Calculated properties

formula & symmetry & case & theory & average volume per atom [Å³/atom] & expt. \\
\hline
tetragonal Sr$_3$Al$_2$O$_6$ & I4/mmm, No. 139 & under biaxial strain of -1.2% in the (100) plane & SevenNet-0 (machine-learned potential) & 13.1 & - \\
tetragonal KAlSe$_2$ & I$\bar{4}$2d, No. 122 & at 4 gigapascals & MACE-MPA-0+D3(BJ) (machine-learned potential) & 24.7 & - \\
BaAg2Bi4 & Cmmm & - & rev-vdW-DF2 & 30.3 & - \\
Ti2CoAl5 & P4/mmm & at 4.5 GPa & PET-OMat-S (machine-learned potential) & 14.4 & - \\
orthorhombic La$_6$SnPb$_2$ & Amm2, No. 38 & - & HSE06 & 34.2 & - \\
beta-Ti & - & - & SCAN & 17.0 & volume = 17.68 Å³/atom (298 K, diffraction) \\
cubic SrNi$_3$O$_4$ & Pm$\bar{3}$n, No. 223 & - & CHGNet 0.3.0 (machine-learned potential) & 12.0 & - \\
tetragonal MnPtNi$_2$ & P4/mmm, No. 123 & - & PET-OMat-S (machine-learned potential) & 12.6 & - \\
orthorhombic Ru$_3$CuPtNi$_7$ & Pmmm, No. 47 & - & BEEF-vdW & 12.3 & - \\
CaLa2O4 & Fd-3m & - & r²SCAN & 18.6 & - \\
orthorhombic Mg$_3$P$_2$O$_8$ & Cmce, No. 64 & under biaxial strain of +1% in the (001) plane & PET-MAD-S 1.6 (machine-learned potential) & 10.0 & unstrained Mg3P2O8 (P21/c): volume = 12.18 Å³/atom (diffraction) \\
orthorhombic Ti$_2$CuAl & Pmmm, No. 47 & at 12 gigapascals & r²SCAN & 13.9 & - \\
rhombohedral UCo$_3$ & R$\bar{3}$m, No. 166 & under biaxial strain of +1.5% in the (0001) plane & r²SCAN & 13.1 & - \\
L12 Ni$_3$In & - & - & LDA & 12.2 & - \\
trigonal Sn$_2$ZnSb$_2$ & P3m1, No. 156 & - & optB88-vdW & 30.0 & - \\
orthorhombic Y$_2$Mn$_5$Rh$_3$ & Cmc2$_1$, No. 36 & - & PBE & 17.0 & - \\
BaSbAsO6 & P-31m & - & MACE-MPA-0 (machine-learned potential) & 15.3 & - \\
monoclinic ordered Sn$_2$ZnS$_{1.5}$Se$_{1.5}$ & C2/m, No. 12 & - & MACE-MPA-0 (machine-learned potential) & 24.1 & - \\
trigonal BaTlO$_6$I & P312, No. 149 & - & r²SCAN & 16.7 & - \\
tetragonal Ca$_2$NiO$_4$ & I4/mmm, No. 139 & ferromagnetic (001) planes stacked antiferromagnetically & PBEsol & 11.2 & - \\
Co3IrN & Pm-3m & - & PET-OMat-S (machine-learned potential) & 10.8 & - \\
orthorhombic ordered Mg$_{0.25}$Hg$_{0.75}$Se$_{0.5}$Te$_{0.5}$ & Cmm2, No. 35 & - & PET-MAD-S 1.6 (machine-learned potential) & 31.9 & - \\
hexagonal ScNi$_6$Zn & P$\bar{6}$m2, No. 187 & - & SevenNet-l3i5 (machine-learned potential) & 12.0 & - \\
monoclinic XeC$_2$O$_4$F$_2$ & C2/m, No. 12 & at 1 gigapascals & PET-OMat-S+D3(BJ) (machine-learned potential) & 16.8 & - \\